- α-SnSe [Pnma], r2SCAN+rVV10 optimized structure: r²SCAN optical dielectric constant 15.1; vs lab value: electronic permittivity = 18 (single crystal, along b, 295 K, far-infrared reflectance)
- 3C-GaP: BLYP optical dielectric constant 11.3; vs lab value: electronic permittivity = 9.04 (zincblende)
- α-NbO2 [I4_1/a]: BLYP optical dielectric constant 12.1; vs lab value: electronic permittivity = 7.2 (low-temperature phase (distorted rutile), in the basal plane, 298 K, IR reflectance oscillator fit)
- ZnBaP2O7 [P-1], structure relaxed with r2SCAN+D4: r²SCAN optical dielectric constant 2.87